Relaxed structures from a DFT study of Ba on Mo's site in MoSe2 (P63/mmc)

They can include metastable forms and reference structures, such as a clean host or a free molecule. Learned potentials proposed many of the starting structures, and made any amorphous part.

A periodic cell (BaMo17Se36, net moment 2 μB), relaxed in DD-RSH-CAM:
54
Lattice="9.916 0 0 4.958 8.5875 0 0 0 13.0926" pbc="T T T"
Se 2.173 0.646 1.419
Se 7.8 0.687 1.426
Se 9.91 4.438 1.421
Se 4.985 0.929 1.585
Se 8.312 6.716 1.618
Se 11.553 6.728 1.592
Se 3.215 3.765 1.717
Se 6.621 3.797 1.712
Se 4.943 6.688 1.721
Ba 9.947 1.936 2.76
Mo 3.465 1.796 3.341
Mo 6.479 1.837 3.325
Mo 4.916 4.733 3.327
Mo 8.242 4.898 3.303
Mo 11.552 4.958 3.334
Mo 6.709 7.553 3.305
Mo 13.095 7.559 3.324
Mo 9.939 7.654 3.318
Se 8.164 0.894 4.944
Se 3.228 3.777 4.932
Se 6.636 3.804 4.921
Se 4.955 6.695 4.919
Se 1.814 0.86 4.958
Se 9.914 4.015 4.964
Se 8.293 6.699 4.996
Se 4.995 0.92 5.06
Se 11.554 6.729 5.05
Se 3.303 1.905 8.18
Se 6.614 1.907 8.18
Se 9.916 1.909 8.185
Se 4.956 4.77 8.168
Se 8.264 4.768 8.18
Se 11.565 4.77 8.179
Se 6.609 7.636 8.181
Se 9.915 7.633 8.182
Se 13.222 7.638 8.18
Mo 1.657 0.958 9.823
Mo 4.964 0.958 9.815
Mo 8.27 0.96 9.823
Mo 3.313 3.822 9.811
Mo 6.609 3.821 9.812
Mo 9.92 3.822 9.822
Mo 4.961 6.677 9.811
Mo 8.266 6.682 9.815
Mo 11.573 6.683 9.815
Se 3.312 1.914 11.448
Se 8.252 4.771 11.448
Se 11.578 4.773 11.447
Se 6.605 7.623 11.448
Se 13.224 7.626 11.449
Se 6.607 1.914 11.451
Se 9.917 1.91 11.465
Se 4.956 4.769 11.454
Se 9.916 7.631 11.451

A periodic cell (BaMo17Se36, charge -1, net moment 3 μB), relaxed in DD-RSH-CAM with forces of up to 0.12 eV/Å left:
54
Lattice="9.916 0 0 4.958 8.5875 0 0 0 13.0926" pbc="T T T"
Se 2.108 0.711 1.422
Se 7.84 0.713 1.407
Se 9.933 4.336 1.436
Se 4.981 0.932 1.619
Se 8.308 6.71 1.637
Se 11.559 6.718 1.621
Se 3.286 3.805 1.698
Se 6.647 3.802 1.707
Se 4.962 6.722 1.714
Ba 9.914 1.898 2.917
Mo 3.422 1.835 3.311
Mo 6.511 1.841 3.314
Mo 4.96 4.769 3.312
Mo 8.279 4.892 3.306
Mo 11.566 4.906 3.31
Mo 6.728 7.584 3.308
Mo 9.935 7.645 3.315
Mo 13.112 7.58 3.317
Se 3.284 3.804 4.913
Se 6.649 3.809 4.913
Se 4.971 6.716 4.914
Se 1.85 0.849 5.005
Se 4.976 0.936 5.012
Se 8.105 0.86 5.009
Se 9.927 4.04 5.003
Se 8.3 6.698 4.988
Se 11.56 6.701 5.012
Se 3.318 1.915 8.179
Se 6.627 1.915 8.179
Se 9.931 1.917 8.182
Se 4.97 4.779 8.168
Se 8.277 4.777 8.178
Se 11.581 4.778 8.177
Se 6.623 7.643 8.18
Se 9.928 7.641 8.18
Se 13.234 7.645 8.178
Mo 1.671 0.966 9.822
Mo 4.976 0.966 9.816
Mo 8.283 0.967 9.821
Mo 3.326 3.83 9.812
Mo 6.623 3.83 9.812
Mo 9.934 3.83 9.82
Mo 4.974 6.686 9.812
Mo 8.279 6.689 9.816
Mo 11.587 6.691 9.815
Se 8.268 4.779 11.45
Se 3.325 1.921 11.452
Se 6.621 1.921 11.452
Se 9.93 1.918 11.463
Se 4.971 4.779 11.456
Se 11.59 4.781 11.451
Se 6.619 7.633 11.451
Se 9.929 7.64 11.454
Se 13.238 7.635 11.45
